orthorhombic Sc$_{6}$Ag$_{5}$Sn [Immm], (001)-oriented surface, 14.4 Å film | rev-vdW-DF2 (remark: doubtful: it includes the strain energy of another functional's geometry) | surface energy: 1.34 J/m²
AlSiP3 [Pnma], (001) surface, 9.1 Å film | r2SCAN | E$_{vac}$ − E$_{CBM}$: 4.91 eV
monoclinic Ag$_{2}$Ga$_{2}$SeTe$_{3}$ [C2] | AM05 | directionally averaged hole effective mass (harmonic mean): 0.096 m0
TiI2O7 [Cmc21] | DD-RSH-CAM | calculated largest eigenvalue gap in the neighborhood of the Fermi level: 4.526 eV | calculated energy gap between occupied and unoccupied states: 4.526 eV
monoclinic Ga$_{2}$Al$_{4}$AsSb$_{5}$ [C2], neutral Sb-on-Al antisite defect (next to 4 Sb), 36-atom cell, from the pure elements | r2SCAN | ΔE$_{f}$: 2.19 eV
triclinic Al$_{8}$C$_{2}$S$_{3}$O$_{5}$ [P1] | PBEsol | average volume per atom: 14.5 A^3/atom
tetragonal Sr$_{4}$RuFe$_{3}$O$_{12}$ [P4/mmm], neutral interstitial B, 40-atom cell, from the pure elements | PBEsol (remark: doubtful: the cells may be in different spin or electronic states, so their differences needn't come from the stated change) | ΔE$_{f}$: 0.39 eV
trigonal Co$_{3}$PtPd$_{2}$ [P3m1], Pd-site Zn (site 1 of 2), 12.5% Zn | r2SCAN | a: 2.659 angstrom | cell length c: 12.83 angstrom | mean dopant-site bond length (CN = 12): 2.690 angstrom | volumetric strain based on volume per atom: -0.666 %
monoclinic GaTaO$_{4}$ (gallium tantalate) [C2/m], (001)-oriented surface, 19.1 Å film | r²SCAN+rVV10 | calculated E$_{g}$: 4.15 eV [expt.: bulk GaTaO4 (P2/c): band gap = 4.61 eV (powder, diffuse reflectance)]
orthorhombic ScGa$_{2}$AlN$_{4}$ [Cmmm], neutral Al monovacancy, 32-atom cell, from the pure elements | BLYP (remark: doubtful: it includes the strain energy of another functional's geometry) | ΔE$_{f}$: 7.57 eV
orthorhombic SrRh$_{2}$SiGe [Cmme] | OFR2 | electronic DOS in a window of about ±0.4 eV centered on the Fermi energy: 0.517 states/eV per atom
tetragonal Nb$_{7}$Au [P4/mmm], neutral Au-on-Nb antisite defect (site 2 of 3), 32-atom cell | PBEsol | electronic DOS in a window of about ±0.4 eV centered on the Fermi energy: 0.928 states/eV per atom
monoclinic Cd$_{7}$HgSe$_{7}$Te [Cm], neutral Se monovacancy (site 7 of 7), 32-atom cell | ωB97X | calculated largest eigenvalue gap in the neighborhood of the Fermi level: 5.364 eV | calculated energy gap between occupied and unoccupied states: 5.364 eV
tetragonal SrZr$_{2}$Pt$_{2}$ [I4/mmm], neutral Pt self-interstitial, 25-atom cell, from the pure elements | LDA (remark: doubtful: it includes the strain energy of another functional's geometry) | ΔE$_{f}$: -0.93 eV
tetragonal Sr$_{5}$SSe$_{4}$ [I4/mmm], neutral Sr monovacancy (next to 4 S and 2 Se), 30-atom cell, from the pure elements | N12 (remark: doubtful: it includes the strain energy of another functional's geometry) | ΔE$_{f}$: 6.63 eV
PdAu4Al [Amm2] | EAM (force field) | VRH shear modulus G: 30.79 GPa | Hill-averaged Young's modulus: 86.41 GPa | VRH Poisson's ratio: 0.403 | longitudinal wave speed c$_{L}$ in a polycrystal: 3.510 km s⁻¹ | v$_{t}$ (polycrystal): 1.415 km s⁻¹ | Θ$_{D}$ (elastic): 187.1 K
hexagonal Sc$_{10}$Ge$_{3}$Te$_{3}$ [P$\bar{6}$2m], neutral Sc monovacancy (next to 2 Ge, 10 Sc and 3 Te), 32-atom cell | r2SCAN | average outward relaxation of the first-neighbor shell around the defect: -0.007 angstrom | largest host-atom relaxation distance: 0.169 angstrom
monoclinic Y$_{2}$ScC [C2/c] | r²SCAN-L (remark: doubtful: it includes the strain energy of another functional's geometry) | formation energy: -0.28 eV per atom
triclinic LaRhAl$_{11}$ [P$\bar{1}$], neutral Al monovacancy (next to 12 Al, 1 La and 1 Rh), 26-atom cell | r²SCAN+rVV10 | electronic DOS in a window of about ±0.4 eV centered on the Fermi energy: 0.385 states/eV per atom
Sr3Fe2GaO9 [P-3m1] | PBEsol+DMFT | largest persistent d-electron local moment in the paramagnet: 3.349 μ_B | maximum instantaneous local moment of a d shell: 3.562 μ_B
rhombohedral MgCN$_{2}$ (magnesium cyanamide) [R$\bar{3}$m], Mg-site Ca, 1 in 16 | N12 | ΔE$_{sub}$: -0.70 eV
monoclinic AuI (gold monoiodide) [C2/m] | LDA (remark: doubtful) | electron band mass: 0.35 m0
orthorhombic Ca$_{4}$AuSnN$_{2}$ [Amm2], (010)-oriented surface, 7.0 Å film | HSE06 | electron work function: 2.89 eV
Ba2AlBiO6 [Fm-3m] | HSE06 | average volume per atom: 13.3 A^3/atom
orthorhombic FeZn$_{2}$ [Cmcm], (010)-oriented surface, 13.9 Å film | PBEsol | nearest-neighbor distance averaged over all atoms: 2.531 angstrom | slab thickness between the outermost nuclei: 12.73 angstrom | shortest nearest-neighbor distance: 2.501 angstrom
cubic NiGe$_{2}$ (nickel digermanide) [Fm$\bar{3}$m] | r2SCAN | a: 5.679 angstrom
Ga3SiCP3 [Pm] | r2SCAN | crystallographic density D$_{x}$: 4.114 g/cm^3 | nearest-neighbor distance averaged over all atoms: 2.169 angstrom | a: 6.048 angstrom | unit-cell edge length b: 3.581 angstrom | cell length c: 6.377 angstrom | cell angle beta (conventional cell): 90.34 degrees
UPt3 [P63/mmc], (10-10) surface, 9.8 Å film | LDA | net spin moment: 0.26 μB/atom
hcp magnesium metal [P6$_{3}$/mmc], neutral Mg vacancy, 36-atom cell | r2SCAN | electronic DOS in a window of about ±0.4 eV centered on the Fermi energy: 0.368 states/eV per atom
tetragonal CuIn$_{3}$P$_{2}$S$_{2}$ [P$\bar{4}$m2], S-site Bi, 1 in 8 | PBEsol | calculated energy gap between occupied and unoccupied states: 0.000 eV
ZrMoSe4 [Cm], sheet, 2 layers | LDA | calculated minimum direct band gap: 0.357 eV
Ca3MgAg2 [P4/mmm], (110) surface, 10.3 Å film | r2SCAN | electronic DOS in a window of about ±0.2 eV centered on the Fermi energy: 0.771 states/eV per atom